C4HN5 (P21/c): theory against experiment

Volume: measured: 12.52 Å³/atom (110 K, diffraction); 12.72 Å³/atom (200 K, diffraction) | calculated: r2SCAN+D3(BJ) 12.25 Å³/atom; rVV10 12.24 Å³/atom; r2SCAN+rVV10 12.06 Å³/atom; PET-MAD-S 1.6+D3(BJ) (machine-learned potential) 12.57 Å³/atom; r2SCAN+D3(BJ)-ATM 12.36 Å³/atom; r2SCAN+D4 12.33 Å³/atom; PET-OMAD-S+D3(BJ) (machine-learned potential) 12.03 Å³/atom